Simulation summary

Sr2CaPt8Pd [C2/m]
functional: AM05
DOS within ~0.4 eV of E_F: 0.622 states/eV per atom

Ta2W3Mo4(11-20) surface [P-3m1], 8.9 Å thick
functional: GGA-PBEsol
surface energy σ: 3.27 J/m2

delafossite RhPdO2(10-10) surface, 3.5 Å thick
functional: HSE
theoretical VBM–CBM gap: 0.00 eV
expt.: bulk RhPdO2 (R-3m): band gap = 0 eV (metallic, no gap)

ZrRuCoGa [F-43m]
functional: HSE
remark: doubtful
theoretical VBM–CBM gap: 0.34 eV

La2Al2Ge [Cmcm], (100) surface, 6.1 Å film
functional: r²SCAN
remark: doubtful: the cells may differ in a second way, such as a distortion that only some of them made, so their differences needn't come from the stated change
extent of the slab's atomic coordinates along the surface normal: 4.329 Å

MnNi3Ga2(10-10) surface [P-3m1], 7.0 Å thick
functional: HSE
maximum local spin moment: 4.064 μ_B

TiPt8 [I4/mmm]
functional: HSE
theoretical VBM–CBM gap: 0.00 eV

SrTl2O2 [R-3m], sheet, 1 layer
functional: r2SCAN+D4
EA: 2.66 eV

Ag2S3 [Fdd2], (010) surface, 12.3 Å film
functional: PET-OMat-S (machine-learned potential)
surface energy σ: 0.13 J/m2

Ti3TaAl4 [P4/mmm], Si(Al) (next to 4 Al and 8 Ti), 1 out of 16
functional: PET-OMAD-S (machine-learned potential)
substitution energy: -0.59 eV

kesterite Cu2ZnGeS4, Ga(Ge), 1 out of 4
functional: PET-OMat-S (machine-learned potential)
substitution energy: -0.88 eV

InGa4P5 [R3m], (11-20) surface, 3.9 Å film
functional: PET-OMat-S (machine-learned potential)
surface energy σ: 0.53 J/m2

SrMgHfPt2 [I-4m2]
functional: PET-OMAD-S (machine-learned potential)
G_H: 31.06 GPa
VRH Young's modulus: 83.71 GPa
single-crystal elastic constant C11: 120.2 GPa
single-crystal elastic constant C12: 71.51 GPa
single-crystal elastic constant C13: 73.27 GPa
single-crystal elastic constant C33: 154.3 GPa

Pb5SSe2Te2 [I4mm]
functional: r2SCAN+SOC
remark: doubtful: it includes the strain energy of another functional's geometry
formation energy: -0.47 eV/atom

Be3HgTeS3 [R3m]
functional: r²SCAN
shear sound speed (polycrystalline): 2.689 km s⁻¹
Debye temperature Θ_D from the average sound velocity: 334.4 K

hexagonal close-packed Ni, Fe(Ni), 1 out of 36
functional: GGA-PBEsol
substitution energy: -0.42 eV